{"formula": "cubic Cr4CuPdS8", "sg": "F-43m, #216", "xc": "r2SCAN meta-GGA", "volume [Å³/atom]": 17}
{"formula": "rhombohedral perovskite lanthanum chromite", "xc": "r2SCAN meta-GGA", "volume [Å³/atom]": 12, "measured": "volume = 11.79 Å³/atom (diffraction)"}